Task: estimate the DFT (PBEsol) result for ordered Ga1.5Al1.5P2N (P3m1, no. 156) (-3.6% (11-20) biaxial strain, out-of-plane dimension fixed).
Answer: theoretical band gap 0.00 eV

Q: What does SevenNet-l3i5 (machine-learned potential) give for ordered Cd0.125Mg0.875S0.75Se0.25 (P3m1, no. 156)?
A: The elastic constant C44 is 14.79 GPa, the Poisson's ratio (Hill average) is 0.348, the longitudinal speed of sound in a polycrystal is 5.291 km/s, the transverse speed of sound in a polycrystal is 2.551 km/s and the elastic Debye temperature is 294.3 K.

Task: estimate the rev-vdW-DF2 result for Nb2ZrS4Te2 (P-3m1, no. 164).
Answer: volume 22.4 Å³/atom

Task: estimate the DFT (PBEsol) result for Cu3InSn3Bi (Pmm2).
Answer: volume 22.0 Å³/atom

Q: What does r2SCAN+rVV10 give for Sn2HfSSe5 (P3m1, no. 156)?
A: The hole mass (harmonic mean over directions) is 0.558 m_e.

Task: estimate the OFR2 result for ordered Zr0.5Ti0.5PdSi (R3m, no. 160).
Answer: hole mass (harmonic mean over directions) 0.735 m_e

Task: estimate the HSE06 hybrid DFT result for ordered Ti5Ta0.5Nb0.5 (C2/m, no. 12) (+3.6% isotropic strain within the (001) plane).
Answer: density of states within about 0.4 eV of the Fermi level 1.101 states/eV per atom, energy relative to the unstrained cell 14.65 meV/atom and mean in-plane stress, positive in tension 3.857 GPa

Task: estimate the vdW-DF3-opt1 result for BiSbP2Te6 (Cm) (-4.5% biaxial strain in the (100) plane).
Answer: density of states within about 0.2 eV of the Fermi level 0.082 states/eV per atom, energy relative to the unstrained cell 27.50 meV/atom and mean in-plane stress, positive in tension -3.212 GPa

Q: What does HSE06 hybrid DFT give for NiAs-type beryllium telluride (at 10 GPa)?
A: The density of states within about 0.2 eV of the Fermi level is 0.099 states/eV per atom.

Task: estimate the HISS result for RuCo2Ni2Si10 (R3m, no. 160) (-3.6% isotropic strain within the (0001) plane).
Answer: theoretical band gap 0.00 eV

Q: What does r2SCAN-L give for Pd4AuIn (C2/m, no. 12)?
A: The density of states within about 0.2 eV of the Fermi level is 0.431 states/eV per atom.

Task: estimate the HSE06 hybrid DFT result for BaSb4O6 (P4/mmm, no. 123) (fixed BaV4O6 cell).
Answer: density of states within about 0.4 eV of the Fermi level 0.134 states/eV per atom

Task: estimate the DFT-LDA result for U4ReOsAl6 (P-3m1, no. 164) (+1.5% [0001] uniaxial strain).
Answer: density of states within about 0.4 eV of the Fermi level 1.695 states/eV per atom, spin polarisation near the Fermi level 27.90 %, largest spin moment on one atom 1.504 μB, energy relative to the unstrained cell 2.125 meV/atom and uniaxial stress, positive in tension 2.771 GPa

Task: estimate the HSE06 hybrid DFT result for In6TaVO8 (Pmm2, no. 25) (-0.8% isotropic strain within the (001) plane).
Answer: lattice constant a 5.878 Å, lattice constant b 7.816 Å, lattice constant c 6.898 Å, density 5.495 g/cm³, mean distance to the nearest neighbour 2.007 Å and shortest distance from Ta to its first shell of neighbours 1.842 Å

Task: estimate the r2SCAN+D3(BJ) result for PSF3 (thiophosphoryl fluoride) (Pmn2_1, no. 31) (at 8 GPa).
Answer: hole mass (harmonic mean over directions) 1.349 m_e

Measurements on GeO2 (rutile, P42/mnm) find a band gap of 4.68 eV (10 K, optical absorption).
Q: What does DD-RSH-CAM give for alpha-PbO2-type germanium dioxide (Pbcn, no. 60)?
A: The theoretical band gap is 5.67 eV.

Task: estimate the PET-MAD-S 1.6 (machine-learned potential) result for CsKP3 (Fmmm, no. 69).
Answer: energy of formation -0.60 eV/atom

Task: estimate the DFT (PBEsol) result for YB2 (yttrium diboride) (P6/mmm, no. 191) (fixed NpB2 cell).
Answer: bulk modulus 243 GPa

Task: estimate the DFT-LDA result for UMn2Sn2 (I4/mmm, no. 139) (remark: not the ground state).
Answer: spin polarisation near the Fermi level 63.69 % and largest spin moment on one atom 2.206 μB

Task: estimate the PET-OMat-S (machine-learned potential) result for Ca2IrNi3P4 (P-4m2, no. 115).
Answer: elastic constant C44 72.79 GPa, Poisson's ratio (Hill average) 0.319, longitudinal speed of sound in a polycrystal 5.580 km/s, transverse speed of sound in a polycrystal 2.876 km/s and elastic Debye temperature 389.2 K

Q: What does Tersoff (force field) give for Si3Ge5 (R3m)?
A: The volume is 21.6 Å³/atom.

Task: estimate the DFT-LDA result for GaSCl (R3m).
Answer: theoretical band gap 2.30 eV

Q: What does r2SCAN meta-GGA give for La6As2SbBi3 (C2/m, no. 12) (-1% isotropic strain within the (010) plane)?
A: The volume is 33.7 Å³/atom.

Task: estimate the r2SCAN+D3(BJ) result for C10H6Tl2F4N4 (C2/m, no. 12) (at 3 GPa).
Answer: longest distance from N to its first shell of neighbours 1.355 Å and change in volume -13.18 %